First-principles data

Al substituting for Si (Al(Si)) (14-fold site) in TiZrGe₂Si₂ (space group C2, no. 5) (1 in 12) was studied in r2SCAN meta-GGA, where its density of electronic states g(E) within roughly 0.4 eV on either side of the Fermi level equals 0.355 states/eV per atom.
C1b PtMnSb was studied in DFT (PBEsol), where its density of electronic states g(E) within roughly 0.4 eV on either side of the Fermi level equals 0.281 states/eV per atom, its spin polarization ratio near the Fermi energy equals 73.69 % and its maximum site-projected spin moment equals 3.796 μ_B. In experiments on it, the ordered moment is 4.02 μB (for Mn, XMCD sum rules).
Within PW91, PbBaGe₂O₆ (space group P4/mmm, no. 123) is found to have a density of electronic states g(E) within roughly 0.4 eV on either side of the Fermi level of 0.034 states/eV per atom.
Within DFT (PBE), O substituting for N (O(N)) (next to 2 Nb and 4 Zr) in NbZrN₂ (space group Pmma, no. 51) (25% O) is found to have a density of electronic states g(E) within roughly 0.4 eV on either side of the Fermi level of 0.310 states/eV per atom.
A neutral Rh vacancy (V(Rh)) in Al₅Rh₄Ir (space group P4/m, no. 83) (30-atom cell) was studied in r2SCAN+rVV10 (remark: doubtful), where its density of electronic states g(E) within roughly 0.4 eV on either side of the Fermi level equals 0.236 states/eV per atom.
Within WC, Sn substituting for Al (Sn(Al)) (next to 6 Al and 6 Ti) in AlNbTiC (space group P-6m2, no. 187) (12.5% Sn) is found to have a density of electronic states g(E) within roughly 0.4 eV on either side of the Fermi level of 0.352 states/eV per atom.
Within DFT-LDA, potassium hexachlorotantalate(IV) (K₂TaCl₆) (space group I4/mmm, no. 139) (remark: doubtful: the average over energy may be far from the value at the Fermi level itself, and can even change the other way) is found to have a density of electronic states g(E) within roughly 0.4 eV on either side of the Fermi level of 0.533 states/eV per atom.
MoTa (space group Pm-3m, no. 221) was studied in r2SCAN meta-GGA, where its density of electronic states g(E) within roughly 0.4 eV on either side of the Fermi level equals 0.654 states/eV per atom, its Drude plasma energy ħω_p averaged over directions equals 8.189 eV and its bulk resistivity × MFP, directional mean equals 6.819 10⁻¹⁶ Ω m².
C substituting for N (C(N)) (next to 6 Nb) in VNb₃N₄ (space group P-6m2, no. 187) (25% C) was studied in LAK, where its density of electronic states g(E) within roughly 0.4 eV on either side of the Fermi level equals 0.326 states/eV per atom.
Zr substituting for Sc (Zr(Sc)) in scandium monotelluride (ScTe) (space group P6₃/mmc, no. 194) (25% Zr) was studied in DFT-LDA, where its density of electronic states g(E) within roughly 0.4 eV on either side of the Fermi level equals 0.646 states/eV per atom.
Within DFT-LDA, P substituting for Ge (P(Ge)) in Sn₇Ge (space group P-43m, no. 215) (1 in 4) is found to have a density of electronic states g(E) within roughly 0.4 eV on either side of the Fermi level of 0.127 states/eV per atom.
Within DFT (PBE), a neutral H interstitial in SnGe5 (space group P3m1) (24-atom cell) (remark: doubtful) is found to have a density of electronic states g(E) within roughly 0.4 eV on either side of the Fermi level of 0.151 states/eV per atom.